Simulation summary

Within GW (G0W0 from PBE), BaSrTi2O6 (P4/mmm) is found to have a computed E_gap of 3.1 eV. Measurements on Ba0.5Sr0.5TiO3 (alloy, Pm-3m) find an optical gap of 3.96 eV (film). K2CaH2Cl2 (P4/mmm) was studied in r²SCAN+D3(BJ), where its computed E_gap equals 4.0 eV. rock-salt MgS (Fm-3m) (-2% biaxial strain in the (001) plane) was studied in WC, where its computed E_gap equals 2.7 eV. Within DFT-HSE06, a sheet of PbCl2 (isotropic in-plane strain of +3%) is found to have a computed E_gap of 3.9 eV. In5Sb4Bi (I-4m2) was studied in HSE03, where its computed E_gap equals 0.0 eV. Within HSE06@PBE, ordered W0.5Mo0.5S2 (P-6m2) (under 1.5 GPa) is found to have a computed E_gap of 1.2 eV. Measurements on W0.5Mo0.5S2 (alloy, P63/mmc) at ambient pressure find a band gap of 1.4 eV (photoluminescence at ambient conditions). PbZrO3 (P4mm) (fixed PbTiO3 cell) was studied in AM05 (remark: doubtful: it relaxed to a cell whose proportions differ from the given one's by over 8%), where its computed E_gap equals 2.0 eV. Mg2CdZnO4 (P3m1) (P3m1 configuration, 10% heteroatomic pairs) was studied in DFT-PBE, where its computed E_gap equals 0.8 eV. Within HSE06@PBE, ordered GaSe0.5S0.5 (P-6m2) (P-6m2 configuration, 33% heteroatomic pairs) is found to have a computed E_gap of 1.8 eV. Within PBE+D3(BJ)+SOC, CuGa (Pm-3m) is found to have a computed E_gap of 0.0 eV. Within DFT-HSE06, Sc6InN7 (C2/m) is found to have a computed E_gap of 1.5 eV. GaAl6N7 (R3m) was studied in DFT-r2SCAN, where its computed E_gap equals 3.4 eV.